LDA predicts that the (10-10) facet of RhRu₂ [P-3m1] (11.7 Å slab) has a work function of 4.74 eV.
PBE gives the (10-10) facet of hafnium indium carbide MAX phase [P6₃/mmc] (5.8 Å slab) a work function of 4.17 eV.
PBEsol gives the (001) facet of titanium monoselenide [Pnma] (9.3 Å slab) a work function of 4.05 eV.
rev-vdW-DF2 predicts that a 2D form of PbSiCSn [Pmm2] (3 ML) (remark: doubtful) has a work function of 4.54 eV.
PBE gives the (111) facet of vacancy-ordered double perovskite Rb₂WCl₆ (17.0 Å slab) a work function of 3.97 eV.
PBE predicts that a (10-10) film of TaN (about 8 Å thick) has a work function of 4.32 eV.
PBE+D3(BJ) predicts that a 2D form of HfTaSe₂Te₂ [Pm] (1-layer-thick film) (remark: doubtful) has a work function of 4.66 eV.
PBEsol predicts that the (100) facet of C54 titanium digermanide (3.7 Å slab) has a work function of 4.07 eV.
LDA gives a sheet of HfZrSe3Te [Pm] (1 layer) a work function of 5.14 eV.
LDA gives a 2D form of 3R-tantalum disulfide (3 ML) a work function of 6.22 eV. In experiments on TaS2 (P63/mmc), the work function is 5.6 eV.
PBEsol gives the (010) surface of W3Mo2 [Fmmm] (8.9 Å film) a work function of 4.85 eV.
PBE predicts that the (11-20) surface of LiNiSSe [P3m1] (3.5 Å film) has a work function of 5.46 eV.
r2SCAN predicts that the (110) facet of CrAu₄ [I4/m] (4.6 Å slab) has a work function of 5.13 eV.
BLYP predicts that the (001) surface of TaSi2 [I4/mmm] (4.1 Å film) has a work function of 4.04 eV. When TaSi2 (P6222) is measured, the work function is 4.71 eV (298 K).
PBEsol gives the (010) facet of Ca₂Cu [Pnma] (6.2 Å slab) a work function of 3.04 eV.
rev-vdW-DF2 predicts that a 2D form of Zr₂TiSe₆ [C2/m] (2 ML) has a work function of 5.56 eV.
MS2 predicts that the (10-10) facet of MnNiTe₂ [P-3m1] (10.4 Å slab) (remark: doubtful) has a work function of 4.78 eV.
PBEsol predicts that the (100) facet of umangite (Cu₃Se₂) (9.4 Å slab) has a work function of 5.51 eV.
PBE gives the (001) facet of WMo₆ [C2/m] (10.4 Å slab) a work function of 3.82 eV.
PBE predicts that the (110) surface of Li3In [Fm-3m] (7.0 Å film) has a work function of 3.45 eV.
PBE predicts that a film, in (10-10) orientation, of diniobium carbide (around 8 angstroms thick, outermost niobium swapped out for vanadium) (remark: doubtful) has a work function of 3.44 eV.
PBEsol gives the (010) facet of cementite-type Pd₃P (3.7 Å slab) a work function of 4.68 eV.
LDA predicts that the (100) facet of TaSiAs [P4/nmm] (8.7 Å slab) has a work function of 4.68 eV.
PBE predicts that the (110) facet of B2 CoFe (15.8 Å slab) has a work function of 4.57 eV.
PBEsol predicts that the (010) facet of distrontium germanide [Pnma] (5.1 Å slab) has a work function of 2.17 eV.
PBEsol gives the (001) surface of AuO2 [I41/amd] (4.7 Å film) a work function of 6.69 eV.
PW91 predicts that the (010) facet of CuAl₄ [Immm] (7.7 Å slab) has a work function of 4.48 eV.
PBE predicts that the (001) facet of B20 chromium monosilicide (6.9 Å slab) (remark: doubtful) has a work function of 4.31 eV. As measured, CrSi (P213) has a work function of 3.47 eV (298 K).
LDA predicts that the (0001) facet of hcp cobalt [P6₃/mmc] (5.9 Å slab) has a work function of 4.21 eV. In the lab, the (0001) surface of Co (P63/mmc) shows a work function of 5.2 eV (single crystal, (0001) face, angle-resolved photoemission).
PBEsol gives the (100) facet of Ru₃Ir [Imm2] (5.4 Å slab) a work function of 4.70 eV.
r2SCAN predicts that the (110) facet of TiTaRu₂ [P4/mmm] (8.7 Å slab) has a work function of 4.64 eV.
PBEsol predicts that the (0001) facet of Mo₃TlSe₃ [P6₃/m] (8.9 Å slab) has a work function of 4.42 eV.